DFT results

PBE gives CsRaInTe3 (Cmcm) an average volume per atom of 49 A^3/atom. r2SCAN predicts that Sr<sub>2</sub>Mn<sub>2</sub>O<sub>5</sub> (Pbam, No. 55) has an average volume per atom of 12 A^3/atom. In the lab, it shows a volume of 12.58 Å³/atom (diffraction). PBE gives TaReB<sub>3</sub> (Cmcm, No. 63) an average volume per atom of 10 A^3/atom. r²SCAN+rVV10 predicts that Be<sub>11</sub>CP<sub>6</sub> (R3, No. 146) has an average volume per atom of 12 A^3/atom. PBEsol predicts that Heusler Fe<sub>2</sub>VAl has an average volume per atom of 11 A^3/atom. PBE gives Mn<sub>4</sub>Co<sub>5</sub>Sn (R-3m, No. 166) an average volume per atom of 12 A^3/atom. r2SCAN predicts that RbAgHgTe<sub>2</sub> (I-4m2, No. 119) has an average volume per atom of 33 A^3/atom. HSE06 predicts that TiNF (Pmmn) has an average volume per atom of 13 A^3/atom. HSE06 gives BiCdWO4(AsO4) (I-4) an average volume per atom of 13 A^3/atom. r2SCAN gives ScFeH<sub>3</sub> (Cmcm, No. 63) an average volume per atom of 8 A^3/atom. r²SCAN+U gives FeF<sub>2</sub> (I4<sub>1</sub>/amd, No. 141) an average volume per atom of 15 A^3/atom. Experimentally, FeF2 (P42/mnm) has a volume of 12.17 Å³/atom (diffraction). r²SCAN+rVV10 predicts that ordered K<sub>0.5</sub>Li<sub>0.5</sub>I (I-42d, No. 122) has an average volume per atom of 37 A^3/atom. HSEsol gives ICl (P2<sub>1</sub>/c, No. 14) an average volume per atom of 37 A^3/atom. In the lab, it shows a volume of 35.72 Å³/atom (diffraction). r²SCAN+rVV10 gives RbSb2O3Br (Fmm2) an average volume per atom of 24 A^3/atom. r2SCAN gives Hf<sub>9</sub>Zr<sub>4</sub>Fe<sub>23</sub> (P31m, No. 157) an average volume per atom of 15 A^3/atom. PBE gives Ce<sub>3</sub>Si (Pm-3m, No. 221) an average volume per atom of 24 A^3/atom. r2SCAN predicts that Ra<sub>2</sub>MgTeO<sub>6</sub> (R-3m, No. 166) has an average volume per atom of 15 A^3/atom. r²SCAN+D4 gives NbSe2Br2 (C2/m) an average volume per atom of 26 A^3/atom. Experiment gives it a volume of 25.58 Å³/atom (293 K, diffraction). r2SCAN predicts that K<sub>2</sub>SO<sub>4</sub> (P6<sub>3</sub>mc, No. 186) has an average volume per atom of 17 A^3/atom. When K2SO4 (Pnma) is measured, the volume is 15.17 Å³/atom (50 K, diffraction). r2SCAN predicts that KPt<sub>4</sub>P (P-1, No. 2) has an average volume per atom of 26 A^3/atom. r2SCAN gives K<sub>2</sub>MnCrF<sub>6</sub> (I4/mmm, No. 139) an average volume per atom of 15 A^3/atom. r²SCAN+rVV10 gives Rb2PtCl6 (Fm-3m) an average volume per atom of 26 A^3/atom. As measured, it has a volume of 26.82 Å³/atom (diffraction). PBE predicts that Ti2TaRu2Rh (P-3m1) (no spin) has an average volume per atom of 15 A^3/atom. r2SCAN predicts that CdIrF6 (R-3) has an average volume per atom of 14 A^3/atom.